Simulation summary

According to HSE06 hybrid DFT, AgIn2PS2 (I-4m2) has a computed bandgap of 1.19 eV.
According to DD-r2SCANH with spin-orbit coupling, Ti2NbO2N3 (C2/m) has a computed bandgap of 2.07 eV.
At the HSE06 hybrid DFT level, As2O (Pmn21) shows a computed bandgap of 1.42 eV.
According to HSE06 hybrid DFT, PdInGaTe4 (I-4) has a computed bandgap of 1.50 eV.
According to HSE06 hybrid DFT, SbSeI (F-43m) has a computed bandgap of 1.86 eV. Measurements on SbSeI (Pnma) find a band gap of 1.71 eV.
At the GW (G0W0 from r2SCAN) level, ScOF (Pmn21) shows a computed bandgap of 7.56 eV.
At the HSE06 hybrid DFT level, Rb3BiBr6 (P42/m) shows a computed bandgap of 4.17 eV.
According to HSE06 hybrid DFT, K2SiH6 (P63mc) has a computed bandgap of 3.04 eV.